First-principles data

Ga₃AlIn₂N₆ (P31m), uniaxial strain ∥ [11̄00]: -3% | mBJ | orientationally averaged effective hole mass (harmonic average) 0.593 m_0
ordered Sc₀.₄In₀.₄Al₀.₂N (R3m) | LAK (remark: doubtful: it includes the strain energy of another functional's geometry) | formation enthalpy -1.0 eV atom⁻¹
IrCo₃ (Pm3̄m) | PBEsol (remark: doubtful) | D_calc 13.44 g/cm3 | ⟨d_NN⟩ 2.526 Å | average of the 12 shortest interatomic distances from the Ir site 2.526 Å
tungsten diselenide (WSe₂), atomically thin sheet | r2SCAN | conduction band minimum below the vacuum level 3.7 eV
antimony tritelluride (Sb₂Te₃) (R3̄m), uniaxial strain ∥ [112̄0]: +3% | PET-OMat-S+D3(BJ) (machine-learned potential) | atomic volume 32 A^3/atom [observed: unstrained Sb2Te3 (R-3m): volume = 31.24 Å³/atom (diffraction)]
AgAu₂In₃ (P3m1) | PET-OMat-S (machine-learned potential) (remark: doubtful: it relaxed to a cell whose proportions differ from the given one's by over 8%) | formation enthalpy 0.0 eV atom⁻¹
PbSrIr₂O₆ (P6̄m2) | PBEsol | atomic volume 13 A^3/atom
Co5Pd3Si2Ge2 (Pmm2), at 4.5 GPa | PBE | atomic volume 12 A^3/atom
NbSi₃C₂Ge₂ (P3m1) | MACE-MPA-0 (machine-learned potential) (remark: without LO-TO splitting) | highest phonon wavenumber at q = 0 (without LO–TO splitting) 768 cm-1
ordered W₀.₅Mo₀.₅S₂ (P6̄m2) | PBEsol | theoretical band-gap energy 0.9 eV [observed: W0.5Mo0.5S2 (alloy, P63/mmc): band gap = 1.4 eV (photoluminescence at ambient conditions)]
MnPtS₂ (C2/m) | TPSS | highest spin magnetic moment among all atomic sites 4.183 Bohr magnetons
T-yttrium tantalate (I4₁/a) | PBEsol | electron effective mass m* 1.78 m_0
MnIrGa2 (P4/mmm), +1% uniaxial strain along [100] | PET-OMat-S (machine-learned potential) | atomic volume 14 A^3/atom
ordered Cd₀.₅Hg₀.₅S₀.₅Se₀.₅ (P3m1) | MACE-MPA-0 (machine-learned potential) | atomic volume 29 A^3/atom
GeSi2 (Imm2) | GFN1-xTB (tight binding) (remark: without LO-TO splitting) | highest phonon wavenumber at q = 0 (without LO–TO splitting) 434 cm-1
NaSn₂As₂ (R3̄m), biaxially strained by +1.5% in the (0001) plane | LAK | average DOS within approximately ±0.2 eV of the Fermi level 0.300 states/eV per atom
ordered Sn₀.₅Si₀.₅O₂ (Cmmm) | r2SCAN | ε_s 13
TiAl2 (Cmmm), +2% uniaxial strain along [010] | r2SCAN | average DOS within approximately ±0.2 eV of the Fermi level 0.410 states/eV per atom | strain energy 3.765 meV/atom | uniaxial stress σ (positive in tension) 3.871 GPa
ordered ZnS₀.₇₅Se₀.₂₅ (P3m1), biaxially strained by +1% in the (112̄0) plane | PBEsol | theoretical band-gap energy 1.4 eV
gadolinium(III) oxide (Gd₂O₃) (C2/m) | MACE-MPA-0 (machine-learned potential) | atomic volume 14 A^3/atom [observed: Gd2O3 (Ia-3): volume = 15.70 Å³/atom (diffraction)]
Ru2GeSi (P21) | SevenNet-l3i5 (machine-learned potential) | shear modulus (VRH average) 49.26 GPa | aggregate Young's modulus Y (VRH) 132.6 GPa | ν_H 0.346 | longitudinal wave velocity of the polycrystalline aggregate 4.841 km s⁻¹ | transverse elastic wave velocity in the polycrystal 2.347 km s⁻¹ | Debye temperature derived from elastic moduli 325.3 K
Zn2InAlO5 (P63/mmc), +2% biaxial strain in the (0001) plane | WC | theoretical band-gap energy 1.5 eV
GeAsSe, atomically thin sheet, +2% equibiaxial in-plane strain | PBEsol | strain energy 5.278 meV/atom | mean in-plane 2D stress (positive = tensile) 1.042 N/m
CaMnO3 (Pnma), spins alternating (001) planes | mBJ | highest spin magnetic moment among all atomic sites 2.482 Bohr magnetons [observed: CaMnO3 (orthorhombic perovskite, Pnma): ordered moment = 2.75 μB (for Mn)]